First-principles data

Mg4CuGa (I422) was studied in N12-SX, where its computed band gap E_g equals 0.00 eV. Cs2BiF6 (Fm-3m) was studied in mBEEF, where its cell volume per atom equals 23.3 Å³/atom. Na3AsS4 (I-43m) was studied in LDA, where its computed smallest valence-to-conduction band gap at the same k-point equals 1.148 eV. Rh2NiCuAl4 (Amm2) was studied in GGA-PBEsol, where its cell volume per atom equals 12.8 Å³/atom. Cd4Zn4Se7Te (Pmm2) (+3% shear strain between [001] and [100]) was studied in GGA-PBEsol, where its electron effective mass equals 0.06 m0. Hf4NbMoN6 (Amm2) was studied in rMS-RPBEl, where its computed band gap E_g equals 0.00 eV. Within MN15-L, AlBNP (C2/m) (at 15 GPa) is found to have an electron effective mass of 0.45 m0. Within HSE, SnSTe (Cm) is found to have a DOS within ~0.4 eV of E_F of 0.173 states/eV per atom. Within SevenNet-l3i5 (machine-learned potential), AgTmSe2 (R-3m) (remark: doubtful: it relaxed to a cell whose proportions differ from the given one's by over 8%) is found to have a B_0 of 57 GPa. Within GAM, In3Al4AsBi6 (R3m) (+0.8% uniaxial strain along [0001]) is found to have an E(ε) − E(0) of 0.380 meV/atom and a tension-positive uniaxial stress of 0.421 GPa. Within rev-vdW-DF2, Hg3Bi2S2Cl8 (C2/m) (+1.6% biaxial strain in the (100) plane, other dimensions held) is found to have an electron effective mass of 1.41 m0. La2YCu3O6 (C2/m) (+3% biaxial strain in the (001) plane, other dimensions held) was studied in LDA (remark: doubtful), where its electron effective mass equals 0.69 m0. Within LMBJ, Li2Sc2SiS6 (Cc) is found to have a computed band gap E_g of 3.30 eV. AuInSb (I4mm) was studied in HSE, where its computed band gap E_g equals 0.00 eV. Within GGA-PBEsol, CaZn3O4 (Cm) (P1 order with 46% unlike pairs) is found to have a formation energy per atom of -1.82 eV per atom. Within SevenNet-0 (machine-learned potential), beta-berlinite (AlPO4) (+1% biaxial strain in the (0001) plane) is found to have a cell volume per atom of 14.7 Å³/atom. In the lab, unstrained AlPO4 (P3121) shows a volume of 12.86 Å³/atom (diffraction). Within GGA-PBEsol, CoGeO3 (R32) is found to have a DOS within ~0.2 eV of E_F of 0.623 states/eV per atom, a spin polarisation in the vicinity of the Fermi level of -98.47 %, a polycrystalline shear modulus in the Voigt-Reuss-Hill approximation of 87.59 GPa, an aggregate Young's modulus Y (VRH) of 231.2 GPa, a C11 of 337.6 GPa and a C12 of 179.0 GPa. Zn2SO4 (P2/c) was studied in r²SCAN+D3(BJ), where its average Zn-site bond length (first coordination sphere) equals 2.081 Å. Within r²SCAN, a 2D form of AlB3N2P2 is found to have a computed band gap E_g of 2.05 eV. MoNi2Ga (P4/mmm) was studied in MACE-MPA-0 (machine-learned potential), where its polycrystalline shear modulus in the Voigt-Reuss-Hill approximation equals 72.69 GPa, its aggregate Young's modulus Y (VRH) equals 195.5 GPa, its C11 equals 296.6 GPa, its C12 equals 148.2 GPa, its C13 equals 185.0 GPa and its C33 equals 259.2 GPa. Ca3MgZn2N2P2 (Pm) was studied in r²SCAN, where its hole effective mass (harmonic mean over directions) equals 0.305 m0 and its optical transition energy (median) equals 4.409 eV. Within GW (G0W0 from PBEsol), Cs3H2F (P-3m1) is found to have a computed smallest valence-to-conduction band gap at the same k-point of 5.042 eV and an optical transition energy (median) of 13.26 eV. Within r²SCAN+SOC, La2Zn5In3 (P-4m2) is found to have a computed band gap E_g of 0.00 eV. Ag3CuBr8 (R-3m) (at 1 GPa) was studied in GFN1-xTB (tight binding), where its cell volume per atom equals 25.1 Å³/atom. Within GGA-PBEsol, NaLiZnSe2 (P3m1) is found to have a formation energy per atom of -0.98 eV per atom. Mo2Re2FeCoGa2 (P-4m2) was studied in GGA-PBEsol, where its volumetric mass density equals 12.57 g/cc, its nearest-neighbor distance averaged over all atoms equals 2.583 Å, its a equals 4.238 Å, its unit-cell edge length c equals 6.020 Å and its ⟨d⟩ from the Re site to its 8 NNs equals 2.599 Å. La3Pd4Cu4 (Immm) (+1.5% uniaxial strain along [100]) was studied in GGA-PBEsol, where its DOS within ~0.4 eV of E_F equals 0.453 states/eV per atom, its E(ε) − E(0) equals 1.145 meV/atom and its tension-positive uniaxial stress equals 1.360 GPa. Within r²SCAN, KBrF6 (R-3m) is found to have a computed band gap E_g of 4.13 eV. Within B3PW91, Ag2HgSnS2Se2 (C2) (remark: doubtful) is found to have an optical transition energy (median) of 5.031 eV. Within LDA, In4NPAs2 (P3m1) (remark: doubtful: it includes the strain energy of another functional's geometry) is found to have a formation energy per atom of -0.08 eV per atom. ZrVS2Se2 (P-3m1) (+1% biaxial strain in the (0001) plane) was studied in rev-vdW-DF2, where its spin polarisation in the vicinity of the Fermi level equals 63.22 %, its maximum local spin moment equals 1.140 μ_B, its E(ε) − E(0) equals 1.578 meV/atom and its avg. in-plane stress (+ = tension) equals 1.282 GPa. Cs2Ba2PAs (P4mm) was studied in LDA, where its electron effective mass equals 0.27 m0.